MnSnO4 (space group P2/c) by derived from a Pourbaix diagram (r2SCAN+rVV10, with tabulated energies of ions and oxides) => worst-case Pourbaix instability ΔG_pbx normalised per manganese atom (pH = 0, E = 1.23 to 1.8 V) 0.95 eV
βII-lithium manganese silicate by derived from a Pourbaix diagram (r2SCAN+U, with tabulated energies of ions and oxides) => worst-case Pourbaix instability ΔG_pbx normalised per manganese atom (pH = 0, E = 1.23 to 1.8 V) 4.75 eV
MnTa2O6 (space group P42/mnm) by derived from a Pourbaix diagram (r2SCAN+rVV10, with tabulated energies of ions and oxides) => worst-case Pourbaix instability ΔG_pbx normalised per manganese atom (pH = 0, E = 1.23 to 1.8 V) 2.29 eV
BaMn2O3 (space group Immm) by derived from a Pourbaix diagram (r2SCAN+U, with tabulated energies of ions and oxides) => worst-case Pourbaix instability ΔG_pbx normalised per manganese atom (pH = 0, E = 1.23 to 1.8 V) 4.34 eV
MnNbO4 (space group P-1) by derived from a Pourbaix diagram (r2SCAN+U, with tabulated energies of ions and oxides) => worst-case Pourbaix instability ΔG_pbx normalised per manganese atom (pH = 0, E = 1.23 to 1.8 V) 1.42 eV